DFT results

Calculations on CuNiRh in P3m1, no. 156 with GGA-PBEsol yield a volume of 12.0 Å³/atom.

With GAM, we obtain for MoNW in Imma, no. 74 a density of states within about 0.2 eV of the Fermi level of 0.546 states/eV per atom.

With HSE06+D3(BJ), we obtain for Bi<sub>2</sub>SSb<sub>2</sub>SeTe<sub>4</sub> in Cm, no. 8 (+2% uniaxial strain along [001], other dimensions held) a theoretical smallest direct gap of 0.764 eV.

With PET-OMAD-S (machine-learned potential), we obtain for Ga<sub>2</sub>In<sub>2</sub>LaY in P-3m1, no. 164 a volume of 24.0 Å³/atom.

With r²SCAN, we obtain for CdPb<sub>2</sub>SeTe<sub>2</sub> in I-4m2, no. 119 (remark: doubtful) a mean electron mass of 0.49 m_e.

Calculations on Mo<sub>2</sub>Ti<sub>3</sub>Zn in P4/mmm, no. 123 with PET-OMat-S (machine-learned potential) yield a volume of 15.9 Å³/atom.

Calculations on CaAl2Si2-type As<sub>2</sub>BaCd<sub>2</sub> with PET-OMat-S (machine-learned potential) yield a mean lattice thermal conductivity at 300 K of 2.248 W/(m K), a lattice thermal conductivity across the c axis at 300 K of 2.415 W/(m K), a lattice thermal conductivity along the c axis at 300 K of 1.914 W/(m K) and a mean lattice thermal conductivity at 300 K with a single isotope of each element of 2.261 W/(m K). In experiments on it, the thermal conductivity is 2.8 W/(m K) (polycrystal, 300 K, less the electrons' part) and the thermal conductivity is 2.83 W/(m K) (polycrystal, 295 K, laser flash).

Calculations on Te<sub>4</sub>TiZr in P2/m, no. 10 (-3% uniaxial strain along [001]) with r²SCAN+D3(BJ) yield a lattice constant a of 6.649 Å, a lattice constant b of 3.913 Å, a lattice constant c of 6.536 Å, a density of 6.344 g/cm³, a mean distance to the nearest neighbour of 2.794 Å and a shortest distance from Zr to its first shell of neighbours of 2.845 Å. When Te4TiZr (P2/m) is measured, c = 6.55 Å (X-ray diffraction, on the paper's own axes).

Calculations on Ni<sub>2</sub>O<sub>6</sub>SbSc in R3, no. 146 with EV93 (remark: not the ground state) yield a theoretical band gap of 1.30 eV.

Calculations on AlGa<sub>2</sub>Rh<sub>3</sub> in P4/mmm, no. 123 with PET-OMat-S (machine-learned potential) yield an elastic constant C44 of 79.72 GPa, a Poisson's ratio (Hill average) of 0.336, a longitudinal speed of sound in a polycrystal of 5.312 km/s, a transverse speed of sound in a polycrystal of 2.643 km/s and an elastic Debye temperature of 367.7 K.

With GGA-PBEsol, we obtain for AlN<sub>4</sub>Sc<sub>2</sub>Y in R-3m, no. 166 (+0.8% biaxial strain in the (10-10) plane) (remark: doubtful: the gap is so narrow that the bands may be crossed or inverted) a theoretical smallest direct gap of 1.151 eV.

Calculations on titanium disulphide in P4<sub>2</sub>/mnm, no. 136 (at 2 GPa) with HISS (remark: without LO-TO splitting) yield a top optical phonon of 439 cm-1.